rhombohedral ordered Ge₀.₅Sn₀.₅Pb₃C₃ (R3m) | optB88-vdW | calculated band gap Eg 0.00 eV
monoclinic C₆H₈Cl₂N₂Pd (P2/c) | B3LYP | calculated band gap Eg 3.26 eV
orthorhombic ordered YSc₀.₅In₀.₅N₂ (Pmm2) | evGW0@r2SCAN | calculated band gap Eg 1.70 eV
rhombohedral Al₇P₂As₄Sb (R3m), at 4 GPa | HSE06 hybrid DFT | calculated band gap Eg 0.69 eV
trigonal ordered Al₀.₅Ga₀.₅P₀.₇₅As₀.₂₅ (P3m1) | CAM-B3LYP | calculated band gap Eg 4.92 eV
rhombohedral Ta₃WS₆ (R3) | MN15-L | calculated band gap Eg 0.00 eV
tetragonal lanthanum vanadate (I4₁/amd), uniaxial strain ∥ [100]: -2% | SOGGA | calculated band gap Eg 2.94 eV; vs expt.: unstrained LaVO4 (monoclinic monazite, P21/c): band gap = 3.5 eV (powder)
wurtzite BeO (P63mc) | GW (G0W0 from PBE) | calculated band gap Eg 10.38 eV; vs expt.: band gap = 10.6 eV (wurtzite)
orthorhombic Re₃Fe₂Ni₂ (Imm2), at 15 GPa | HSE06 hybrid DFT | calculated band gap Eg 0.00 eV
trigonal VPtS₃Se (P3m1), AFM, alternating (101̄0) planes | rev-vdW-DF2 | calculated band gap Eg 0.00 eV
triclinic C₆H₈O₄ (P1), ε_biax = +1.2% in the (010) plane | r2SCAN+D3(BJ) | calculated band gap Eg 3.61 eV
rhombohedral La₂Co₂Sn (R3̄m) | HSE06 hybrid DFT | calculated band gap Eg 0.00 eV
Ni3Pd3AgBi (Amm2), spins alternating (001) planes | HISS | calculated band gap Eg 0.00 eV
rock-salt cadmium oxide, uniaxial strain ∥ [001]: -4.5% | DFT (PBEsol) | calculated band gap Eg 0.00 eV; vs expt.: unstrained CdO (Fm-3m): band gap = 0.84 eV (100 K, thermoreflectance)
monoclinic PdCrSe₄ (P2/m), AFM, alternating (100) planes | mBEEF | calculated band gap Eg 0.00 eV
triclinic C₆H₄ClNO₂ (P1̄), at 1.5 GPa | HSE06+D3 | calculated band gap Eg 4.38 eV